Calculated properties

r2SCAN run on FeAlSi [I4mm] finished: near-Fermi-level density of states (DOS, window half-width ≈ 0.4 eV) = 0.150 states/eV per atom, degree of spin polarisation around E_F = 97.47 %, maximum local spin moment = 1.247 μB
PET-OMat-S (machine-learned potential) run on Pt₂LaSrAs₂ [P3̄m1] finished: formation energy from the elements = -1.2 eV atom⁻¹
MS-PBEl run on Al₂Au₃Sr₃ [P2₁/m], gold-site silver (8-fold site), 1/12 substitution (remark: doubtful: it includes the strain energy of another functional's geometry) finished: substitution energy E_sub = 1.0 eV
HSE06 run on Cd₂SeTe(010) surface [Cm], 4.5-Å-thick slab finished: calculated E_g = 3.0 eV
PBEsol run on Y₆AsSb₅ [C2/m], neutral yttrium on the antimony site (site 2 of 3), pure-element reservoirs, 36-atom supercell finished: formation energy E_f = 4.1 eV
PBEsol+DMFT run on Co₄RuNb [F4̄3m], niobium-site zirconium, 1/4 substitution finished: long-time d-shell moment in the paramagnet (maximum over sites) = 0.536 μB, maximum equal-time d-shell moment = 1.740 μB
PBEsol run on CoMgK₂H₆(112̄0) surface [P3̄m1], 5.7-Å-thick slab finished: near-Fermi-level density of states (DOS, window half-width ≈ 0.2 eV) = 0.453 states/eV per atom
TM run on L12 SnPt₃ [Pm3̄m], tin-site yttrium, 1/8 substitution finished: near-Fermi-level density of states (DOS, window half-width ≈ 0.4 eV) = 0.388 states/eV per atom
SCAN+rVV10 run on NaK₂I₃(100) surface [Immm], 7.2-Å-thick slab finished: calculated E_g^dir = 3.646 eV
r2SCAN-L run on Ca4Al3Si [Pmm2] finished: near-Fermi-level density of states (DOS, window half-width ≈ 0.4 eV) = 0.581 states/eV per atom
HSE06 run on NiBi [Cmcm], (100) surface, 5.5 Å film (remark: doubtful: it includes the strain energy of another functional's geometry) finished: E_surf = 0.7 J m-2
PBEsol run on Zn₃BeTe₄(100) surface [I4̄2m], 8.9-Å-thick slab finished: electron affinity (EA) = 4.5 eV
PBEsol run on Zn₂SnMgO₄ [Cm], neutral zinc on the tin site, 32-atom simulation cell finished: calculated largest gap near E_F = 1.348 eV, calculated HOMO-LUMO gap = 1.348 eV
HSE06 run on Ga-III [I4/mmm], (110) surface, 14.0 Å film finished: electron work function = 4.2 eV; vs observed: Ga (Cmce): work function = 4.2 eV
r2SCAN+D3(BJ) run on TiHf₂Te₆ [R3̄], atomically thin sheet, N = 2 layers finished: mean NN distance = 2.815 Å, thickness between the outermost atoms = 10.20 Å, average interlayer distance d = 6.731 Å
HSE06 run on SnIn₇As₅Sb [P1], long dopant–dopant distance (remark: doubtful: it includes the strain energy of another functional's geometry) finished: defect–defect interaction energy (negative if attractive) = -0.058 eV
PET-OMAD-S (machine-learned potential) run on Nb₂TaSi₅Ge [P1] finished: volume per atom = 15 A^3/atom
rev-vdW-DF2 run on Li₂O(001) surface [Pnma], 11.7-Å-thick slab finished: ionization potential = 4.1 eV
r2SCAN run on TlKRb₂Br₄ [P2/m], neutral rubidium vacancy (site 2 of 2), 32-atom simulation cell finished: average outward displacement of the defect's nearest neighbors = 0.126 Å, largest displacement magnitude among host-lattice atoms = 0.208 Å
PET-OMat-S (machine-learned potential) run on Hf4CuGa [P4/mcc] finished: volume per atom = 19 A^3/atom
PBEsol run on RuSbP(010) surface [Pmn2₁], 11.1-Å-thick slab finished: electron work function = 4.4 eV
r2SCAN run on Cu₂TiZrSi₄ [P4mm], neutral copper on the zirconium site, 32-atom simulation cell finished: near-Fermi-level density of states (DOS, window half-width ≈ 0.4 eV) = 0.346 states/eV per atom
HSE06 run on HgCdLi₂Cs₂Se₄ [C222] finished: CBM effective mass = 0.21 m_0
r2SCAN run on FeMn₃Hf₂ [R3̄m], neutral manganese on the iron site, pure-element reservoirs, 24-atom supercell (remark: doubtful) finished: formation energy E_f = -0.3 eV
BEEF-vdW run on Ba5Sr2 [R-3m], (11-20) surface, 6.8 Å film finished: near-Fermi-level density of states (DOS, window half-width ≈ 0.2 eV) = 1.418 states/eV per atom
HISS run on SO₃ [P2₁/c] finished: calculated largest gap near E_F = 8.660 eV, calculated HOMO-LUMO gap = 8.660 eV
MS0 run on Rh₂CaSrGe₂ [P4mm] finished: near-Fermi-level density of states (DOS, window half-width ≈ 0.4 eV) = 0.521 states/eV per atom
r2SCAN run on SnPt₄Sc₅(101) surface [P4/mmm], 12.8-Å-thick slab finished: mean NN distance = 2.763 Å, film thickness (nucleus to nucleus) = 12.05 Å, minimum interatomic distance = 2.636 Å
r2SCAN run on Ru2Ni2Cu3 [R3m], (11-20) surface, 6.4 Å film (remark: doubtful) finished: E_surf = 2.2 J m-2
HSE06 run on KLiCd3O4 [Cm], Hg substituting for Cd (site 2 of 3), 16.7% Hg finished: calculated largest gap near E_F = 1.927 eV, calculated HOMO-LUMO gap = 1.927 eV
r2SCAN run on Sc2PdCuAl4 [Amm2], (010) surface, 10.3 Å film finished: electron work function = 4.3 eV
r2SCAN run on LuH₂Br, atomically thin sheet finished: electron affinity (EA) = 3.0 eV